## Mn3O6W (#148), uniaxial strain ε = -1.5% along [11-20]
rSCAN results
remark: not the ground state
max. atomic spin moment m_s: 4.482 μ_B
experimental value: unstrained Mn3O6W (Ni3TeO6-type, R3): ordered moment 4.2 μB (for Mn, 5 K, neutron powder diffraction)

## CoPt3Sc4 (#25)
PBEsol results
remark: doubtful
max. atomic spin moment m_s: 0.266 μ_B

## AlO3Ti (#62)
SCAN results
max. atomic spin moment m_s: 0.942 μ_B

## GdHO (#166), under biaxial strain of +3% in the (0001) plane
mTASK results
max. atomic spin moment m_s: 6.778 μ_B